Relaxed structures from a DFT study of wurtzite CdS (P63mc) with Br on 1.39% of the S sites (2.8×10²⁰ cm⁻³); periodic array of neutral dopants, at the undoped r2SCAN+rVV10 lattice

They can include metastable forms, forms that only their symmetry keeps from distorting, and reference structures, such as a clean host or a free molecule. Many lattices were held, and may come from another functional.

A doped cell (1 Br, 72 Cd and 71 S atoms), relaxed in r2SCAN on the undoped crystal's lattice:
144
Lattice="0 14.3539 0 -12.4308 7.1769 0 0 0 20.2083" pbc="T T T"
S -4.169 2.418 2.514
Br 0 2.392 2.52
S -6.226 5.987 2.528
S -2.107 5.99 2.514
S -8.261 9.595 2.514
S -4.144 9.569 2.513
S 0 9.557 2.528
S -2.063 13.123 2.514
S -10.324 13.167 2.514
S -6.205 13.164 2.528
S -8.287 16.746 2.513
S -10.368 20.3 2.514
Cd -4.168 4.799 3.391
Cd -6.195 8.375 3.365
Cd -2.083 8.39 3.365
Cd -4.152 11.943 3.365
Cd 0 11.933 3.391
Cd -8.263 11.976 3.391
Cd -10.348 15.567 3.365
Cd -6.235 15.552 3.365
Cd -8.279 19.12 3.365
Cd 0 5.069 3.458
Cd -10.112 8.231 3.458
Cd -2.318 15.408 3.458
S -8.289 4.786 5.896
S -4.143 4.785 5.913
S 0 4.792 5.933
S -10.353 8.369 5.933
S -6.217 8.374 5.896
S -2.072 8.371 5.896
S -8.287 11.961 5.913
S -4.142 11.963 5.896
S 0 11.962 5.913
S -10.359 15.548 5.896
S -2.078 15.546 5.933
S -6.214 15.551 5.896
Cd 0 2.392 6.741
Cd -6.22 5.983 6.739
Cd -4.144 9.569 6.735
Cd 0 9.564 6.739
Cd -6.211 13.16 6.739
Cd -8.287 16.746 6.735
Cd -2.087 5.993 6.762
Cd -8.269 9.577 6.762
Cd -2.075 13.138 6.762
Cd -10.343 13.17 6.762
Cd -4.162 16.754 6.762
Cd -10.356 20.315 6.762
S -4.143 2.392 9.285
S 0 2.392 9.266
S -10.359 5.982 9.285
S -6.217 5.981 9.27
S -2.071 5.981 9.285
S -8.288 9.569 9.285
S -4.144 9.569 9.266
S 0 9.568 9.27
S -10.36 13.158 9.285
S -6.214 13.158 9.27
S -2.072 13.158 9.285
S -8.287 16.746 9.266
Cd -2.068 1.198 10.113
Cd -8.283 4.781 10.105
Cd -4.148 4.787 10.107
Cd 0 4.78 10.113
Cd -10.363 8.375 10.113
Cd -6.211 8.372 10.105
Cd -2.073 8.378 10.105
Cd -8.283 11.964 10.107
Cd -4.147 11.958 10.105
Cd 0 11.957 10.107
Cd -6.22 15.548 10.105
Cd -10.358 15.555 10.105
S -2.067 1.199 12.648
S -8.286 4.784 12.638
S -4.144 4.785 12.64
S 0 4.779 12.648
S -10.364 8.376 12.648
S -6.214 8.373 12.638
S -2.072 8.374 12.638
S -8.286 11.962 12.64
S -4.145 11.961 12.638
S 0 11.961 12.64
S -6.217 15.55 12.638
S -10.359 15.551 12.638
Cd 0 2.392 13.49
Cd -10.358 5.979 13.46
Cd -6.216 5.981 13.462
Cd -2.073 5.983 13.46
Cd -8.285 9.569 13.46
Cd -4.144 9.569 13.464
Cd 0 9.568 13.462
Cd -10.358 13.16 13.46
Cd -6.215 13.158 13.462
Cd -2.073 13.156 13.46
Cd -8.287 16.746 13.464
Cd -4.146 16.746 13.46
S -4.152 2.396 16
S 0 2.392 16.039
S -6.218 5.982 16
S -2.079 5.986 16
S -8.279 9.573 16
S -4.144 9.569 16.001
S 0 9.566 16
S -2.072 13.149 16
S -10.351 13.163 16
S -6.213 13.159 16
S -8.287 16.746 16.001
S -10.359 20.326 16
Cd -8.284 4.782 16.824
Cd -4.149 4.788 16.821
Cd 0 4.81 16.803
Cd -10.337 8.361 16.803
Cd -6.211 8.371 16.824
Cd -2.072 8.378 16.824
Cd -8.282 11.965 16.821
Cd -4.147 11.959 16.824
Cd 0 11.955 16.821
Cd -6.22 15.548 16.824
Cd -2.093 15.538 16.803
Cd -10.358 15.555 16.824
S -8.281 4.784 19.364
S -4.149 4.788 19.362
S 0 4.824 19.363
S -10.325 8.353 19.363
S -6.212 8.368 19.364
S -2.07 8.379 19.364
S -8.282 11.965 19.362
S -4.15 11.961 19.364
S 0 11.955 19.362
S -6.219 15.545 19.364
S -2.106 15.53 19.363
S -10.361 15.556 19.364
Cd 0 2.392 19.864
Cd -4.166 2.405 20.179
Cd -6.218 5.982 20.198
Cd -2.093 5.994 20.179
Cd -8.265 9.582 20.179
Cd -4.144 9.569 20.181
Cd 0 9.566 20.198
Cd -2.072 13.133 20.179
Cd -10.337 13.171 20.179
Cd -6.213 13.159 20.198
Cd -8.287 16.746 20.181
Cd -10.359 20.31 20.179
